Computed values

- C6H12N2PdS4 in No. 2: rVV10 calculated E_gap 1.91 eV
- Ti2FeIr2CuGa2 in No. 115, P-4m2 order with 100% unlike pairs: GGA-PBEsol calculated E_gap 0.00 eV
- WMo2S5Te in P3m1: HSE06+D3(BJ) calculated E_gap 0.44 eV
- FeIr8 in No. 139, +2% biaxial strain in the (001) plane: PBEsol+DMFT calculated E_gap 0.00 eV
- MnPt2Cd in No. 123: HSE calculated E_gap 0.00 eV
- Pb3SnS4 in C2/m, C2/m order with 46% unlike pairs: SOGGA calculated E_gap 0.00 eV
- Ba2Fe2OSe2F2 in I4/mmm: HSE (remark: doubtful) calculated E_gap 1.95 eV
- CoPt2Ni in No. 123: LDA calculated E_gap 0.00 eV
- Sb4Te3 in R-3m, -1.2% uniaxial strain along [0001]: SCAN+rVV10 calculated E_gap 0.00 eV
- Ba3As2S8 in P-3m1, +1.5% biaxial strain in the (0001) plane: DD-r2SCANH calculated E_gap 2.85 eV
- ordered Fe2CoSn0.25Ge0.75 in No. 215: HSE calculated E_gap 0.00 eV
- C4H6N2S2Sn in No. 59, at 1 GPa: revM11 calculated E_gap 10.33 eV
- CuLaOTe in No. 129, on the lattice of CuInOTe: r²SCAN calculated E_gap 1.35 eV [expt.: unstrained CuLaOTe (P4/nmm): band gap = 2.4 eV (powder, optical measurement)]
- Ti3Nb3Ir2 in No. 25: HISS calculated E_gap 0.00 eV
- AgF3 in C2/m: rev-vdW-DF2 (remark: doubtful: a missing or small moment may come from starting with too little spin, or none) calculated E_gap 0.00 eV
- TaW2Pb in No. 40: GGA-PBEsol calculated E_gap 0.00 eV
- CrAsSe4 in No. 12, spins 120° spiral: LDA calculated E_gap 0.00 eV
- TaPtS4 in No. 10, at 0.5 GPa: HSE06+D3(BJ) calculated E_gap 0.00 eV
- ordered Sn0.5Ge0.5Si2N4 in No. 6, -1% uniaxial strain along [100]: GFN1-xTB (tight binding) calculated E_gap 1.85 eV
- Fe3Sn in No. 194, on the lattice of Fe3Ga: MS-PBEl calculated E_gap 0.00 eV
- FeBi2PbO6 in No. 146, R3 order with 100% unlike pairs: PBEsol+DMFT calculated E_gap 0.00 eV
- YAu5Al2 in No. 139: HSE calculated E_gap 0.00 eV
- IrSbP in No. 14: GGA-PBEsol calculated E_gap 0.94 eV
- FePdP in No. 129: HSE calculated E_gap 0.00 eV